Calculated properties

According to DFT-LDA, cubic tin (Fm-3m) (-1.2% [111] uniaxial strain) has a N(E) within ~0.2 eV of E_F of 0.506 states/eV per atom and an average v_F of 15.63 10⁵ m/s.

According to DFT (PBEsol), monoclinic La2Ru3Fe3Si4 (lanthanum ruthenium iron silicide) (P2/m) has a formation energy of -0.58 eV per atom.

According to DFT-LDA, Rb3Cl2I (P-6m2) has a V/N of 36.2 A^3/atom.

At the WC level, vacancy-ordered double perovskite cesium hexachlorotitanate (remark: doubtful) shows a direction-averaged hole mass m_h (harmonic mean) of 1.876 mₑ.

At the HSE03 level, Y2Sc2InN5 (P1) (P1 order with 53% unlike pairs) shows a calculated bandgap of 1.57 eV.

At the r2SCAN meta-GGA level, Hg2SSe (P3m1) shows a minimum optical phonon frequency ω_min at the Γ point (imaginary modes negative) of 19.09 cm^-1.

At the DFT (PBE) level, monoclinic Sn2PtS5Se (Cm) ((100) biaxial strain, ε = +2%) (remark: doubtful: the k-points may have missed a band edge, or a crossing of bands) shows an electron effective mass of 1.09 mₑ.

Measurements on unstrained ZnTe (F-43m) find a volume of 28.22 Å³/atom (diffraction). According to r2SCAN meta-GGA, hexagonal zinc telluride (P6422) ((0001) biaxial strain, ε = +1.5%) has a V/N of 26.1 A^3/atom.

At the DFT (PBE) level, trigonal PbCd2SSe2 (P-3m1) ((0001) biaxial strain, ε = +2.4%) shows a length of lattice vector a of 4.204 Å, a c of 9.873 Å, a mass density of 6.836 g/cc, an average nearest-neighbor distance ⟨d_NN⟩ of 2.897 Å, a min. S–1NN distance of 2.846 Å and a longest S bond length in the first coordination shell of 2.846 Å.

At the DFT (PBEsol) level, tetragonal Ca2Ni6P5 (calcium nickel phosphide) (I4/mmm) shows a length of lattice vector a of 3.825 Å, a c of 23.59 Å, a mass density of 5.649 g/cc, an average nearest-neighbor distance ⟨d_NN⟩ of 2.352 Å, a min. Ca–1NN distance of 2.929 Å and a longest Ca bond length in the first coordination shell of 3.012 Å.

According to DFT (PBE), tetragonal intermetallic Fe5Co2PdNi2 (P4/mmm) (at a pressure of 6 GPa) has a length of lattice vector a of 2.944 Å, a c of 13.44 Å, a mass density of 8.854 g/cc and an average nearest-neighbor distance ⟨d_NN⟩ of 2.455 Å.

According to PET-OMat-S+D3(BJ) (machine-learned potential), rhombohedral ordered Sc0.6In0.4N (R-3m) has a V/N of 11.8 A^3/atom.

According to DFT-LDA, TaMo (Pm-3m) (remark: doubtful: it includes the strain energy of another functional's geometry) has a relative energy vs. Cmmm ordering of -88.81 meV per atom.

When GaN (P63mc) is measured, the volume is 11.52 Å³/atom (diffraction). According to DFT (PBEsol), hexagonal gallium nitride (P63/mmc) has a V/N of 9.6 A^3/atom.

According to DFT (PBE), trigonal TaNb2CN2 (P3m1) has a N(E) within ~0.2 eV of E_F of 0.411 states/eV per atom.

At the PET-OMAD-S (machine-learned potential) level, tetragonal Mg3Cu2O4Cl2 (I4/mmm) shows a V/N of 13.3 A^3/atom.